Simulation summary

## W4Mo3 (space group Fmmm)
vdW-DF-cx results
remark: doubtful: it includes the strain energy of another functional's geometry
ΔEf: 0.0 eV atom⁻¹

## RuCo2Ni2Si10 (space group R-3m), -2% biaxial strain in the (0001) plane
GGA-PBE results
out-of-plane strain normal to (0001): 1.279 %

## SnCl4 (space group P2/c)
PBE+D3(BJ) results
mass per unit volume: 3.180 g/cc
unit cell dimension a: 6.350 angstrom
unit cell dimension b: 7.261 angstrom
lattice parameter c: 6.219 angstrom
angle between the a and c axes of the conventional cell: 108.4 degrees
average distance from the Sn site to its 6 nearest neighbors: 2.495 angstrom

## FeB-type HfSi (space group Pnma)
SevenNet-0 (machine-learned potential) results
volume: 17 Å³ per atom
experiment: volume 16.97 Å³/atom (diffraction)

## Ca2TiRuO6 (space group P4/mmm)
GGA-PBEsol results
calculated bandgap energy: 0.0 eV

## Ta4AlSiC2 (space group Pm), external pressure of 20 GPa
AM05 results
density of states within about 0.2 eV of the Fermi energy: 0.328 states/eV per atom

## HfMo2ReS8 (space group P3m1), under uniaxial strain of -4.5% in the [0001] direction
PBE+D3(BJ) results
volume: 17 Å³ per atom

## Ga4Te3Se (space group P-3m1), P-3m1 order with 17% unlike pairs
PET-MAD-S 1.6+D3(BJ) (machine-learned potential) results
ΔEf: -0.5 eV atom⁻¹

## Ta3Nb3AsP5 (space group Cm)
PET-MAD-S 1.6 (machine-learned potential) results
volume: 16 Å³ per atom

## TiVO4 (space group Pc), under uniaxial strain of -2.25% in the [010] direction
GGA-PBEsol results
net magnetization: 0.2 μB per atom

## SnGe2Si3N8 (space group Pm)
GGA-PBEsol results
remark: doubtful: two programs disagree under PBEsol
ΔEf: -0.5 eV atom⁻¹

## TiW (space group R3)
r2SCAN meta-GGA results
unit cell dimension a: 7.174 angstrom
lattice parameter c: 8.782 angstrom
mass per unit volume: 11.79 g/cc
average nearest-neighbor distance: 2.590 angstrom
minimum pair distance r_min around W sites: 2.518 angstrom

## Hf2WMoN4 (space group C2/m), under uniaxial strain of -1.2% in the [010] direction
r2SCAN meta-GGA results
volume: 11 Å³ per atom

## chalcopyrite CuGaS2
GGA-PBE results
ΔEf: -0.6 eV atom⁻¹

## WTiV2O8 (space group P2/m), under uniaxial strain of -1.5% in the [001] direction
GGA-PBE results
maximum first-shell bond length around tungsten: 2.016 angstrom
avg. transverse strain εT: 0.560 %

## Sr2Ca2As2O (space group Imm2)
SevenNet-0 (machine-learned potential) results
min. optical phonon freq. at Γ (imag. as negative): 34.12 cm^-1

## chalcopyrite AgAlTe2
PET-OMat-S (machine-learned potential) results
volume: 31 Å³ per atom
experiment: volume 29.31 Å³/atom (diffraction)

## Al2AsSb (space group R3m), -1% biaxial strain in the (11-20) plane
DFT-LDA results
volume: 25 Å³ per atom

## ZnLa2P2Te (space group P-6m2)
PET-OMat-S (machine-learned potential) results
remark: without LO-TO splitting
highest phonon wavenumber at q = 0 (without LO–TO splitting): 423 cm^-1

## ZrCu (space group P4/nmm)
GGA-PBEsol results
mass per unit volume: 7.616 g/cc
average nearest-neighbor distance: 2.683 angstrom
unit cell dimension a: 3.259 angstrom
lattice parameter c: 6.356 angstrom
average distance from the Cu site to its 14 nearest neighbors: 2.923 angstrom
experiment: ZrCu (amorphous): density 7.3 g/cm³ (melt-spun metallic glass ribbon)

## ordered Sn0.25Ge0.75O2 (space group C2/m)
GGA-PBE results
calculated bandgap energy: 0.9 eV

## Ag3Cu3Sn2 (space group Amm2)
SevenNet-0 (machine-learned potential) results
bulk modulus B0: 91 GPa

## 2H-WSe2 (space group P63/mmc), under uniaxial strain of +1.6% in the [1-100] direction
MACE-MPA-0+D3(BJ) (machine-learned potential) results
remark: without LO-TO splitting
highest phonon wavenumber at q = 0 (without LO–TO splitting): 296 cm^-1
experiment: unstrained WSe2 (P63/mmc): highest zone-centre phonon 310 cm⁻¹ (resonant Raman scattering)

## hcp Al (space group P63/mmc)
GGA-PBEsol results
density of states within about 0.2 eV of the Fermi energy: 0.409 states/eV per atom
average vF: 15.08 10⁵ m/s
Voigt–Reuss–Hill shear modulus: 22.19 GPa
aggregate Young's modulus Y (VRH): 60.87 GPa
C11: 122.4 GPa
C12: 61.83 GPa
experiment: Al (Fm-3m): Young's modulus 70 GPa (bulk); Al (fcc, Fm-3m): shear modulus 25 GPa (298 K)